{"formula": "MoPt2-type Pt2V", "xc": "DFT-r2SCAN", "bulk modulus K [GPa]": 240}
{"formula": "Au2ZnO4", "sg": "I4_1/amd", "xc": "DFT-PBEsol", "bulk modulus K [GPa]": 80}
{"formula": "Ta4NbMo3", "sg": "Pmmm", "xc": "DFT-r2SCAN", "bulk modulus K [GPa]": 224}
{"formula": "Al2Co3Si3O12", "sg": "Ia-3d", "xc": "r2SCAN+U", "bulk modulus K [GPa]": 187}
{"formula": "SnZr2N", "sg": "P6_3/mmc", "xc": "DFT-r2SCAN", "bulk modulus K [GPa]": 148}
{"formula": "GeSiTe3", "sg": "P-1", "xc": "r2SCAN+D4", "bulk modulus K [GPa]": 13}
{"formula": "indium vanadate (InVO4)", "sg": "Cmcm", "xc": "r2SCAN+rVV10", "bulk modulus K [GPa]": 88, "experiment": "bulk modulus = 69 GPa (powder, synchrotron X-ray diffraction in a diamond-anvil cell)"}
{"formula": "Fe15O16", "sg": "P1", "xc": "r2SCAN+U", "bulk modulus K [GPa]": 152}